DFT results

MS1 predicts that a neutral Nb vacancy (site 2 of 3) in SrNb7O9 (P4/mmm) (34-atom cell) has a DOS near EF (about ±0.4 eV) of 0.209 states/eV per atom. DFT (LDA) gives the PtRh4Ti5 (110) surface (P4/mmm) (6.1 Å film) a DOS near EF (about ±0.2 eV) of 0.978 states/eV per atom. hybrid DFT (HSE06) predicts that CaGeO9Sn3 (C2) has a mean separation ⟨d⟩ between germanium and its 4 closest neighbors of 1.905 Å and a mean separation ⟨d⟩ between tin and its 4 closest neighbors of 1.960 Å. r²SCAN+SOC gives Rh6TaTi9 (Cm) (far pair) a DOS near EF (about ±0.4 eV) of 0.806 states/eV per atom. rev-vdW-DF2 predicts that a free-standing 2D crystal of ordered SnS0.4Se1.6 (C2/m) (1 layer) has an ionization potential (IP) of 6.20 eV. DFT (r2SCAN) gives the AlIrMn2 (110) surface (F-43m) (6.2 Å film) a total magnetic moment per atom of 2.06 μB per atom. hybrid DFT (HSE06) gives Al on the Pd site in PdSe3Sn (C2/m) (1 in 6) (remark: doubtful: it includes the strain energy of another functional's geometry) a ΔE_sub of 0.67 eV. Measurements on YVO4 (I41/amd) find an optical gap of 3.78 eV (at an unstated temperature, by optical absorption, on a single crystal). DFT-PBEsol predicts that Sb on the Y site in scheelite-type yttrium orthovanadate (1 in 4) has a computed largest energy gap near the Fermi level of 1.938 eV and a computed gap between the highest occupied and lowest unoccupied levels of 1.938 eV. hybrid DFT (HSE06) gives KS2Se2Sn2 (P1) a computed energy gap of 2.30 eV. DFT-PBEsol gives a neutral Nb vacancy in N2Nb3 (R-3c) (40-atom cell, Nb-rich) a formation enthalpy of 2.38 eV. DFT-PBEsol gives the CaGe2MnPd (100) surface (I-4m2) (8.3 Å film) a WF of 4.02 eV. EAM (force field) predicts that Ti5Co4Cu (P4/mmm) has a lowest optical phonon frequency at Γ (imaginary shown as negative) of 79.98 cm^-1. HISS predicts that ClLa5Sn3 (P63/mcm) (remark: doubtful: the average over energy may be far from the value at the Fermi level itself, and can even change the other way) has a DOS near EF (about ±0.4 eV) of 0.607 states/eV per atom. hybrid DFT (HSE06) gives a neutral Mo vacancy (site 2 of 3) in C8Hf2Mo3Ta3 (P1) (32-atom cell) a DOS near EF (about ±0.4 eV) of 0.222 states/eV per atom. hybrid DFT (HSE06) predicts that BaMgO2 (P4/nmm) has a computed largest energy gap near the Fermi level of 4.167 eV and a computed gap between the highest occupied and lowest unoccupied levels of 4.167 eV. WC predicts that the TaTiW2 (010) surface (Imm2) (6.8 Å film) has a DOS near EF (about ±0.2 eV) of 1.170 states/eV per atom.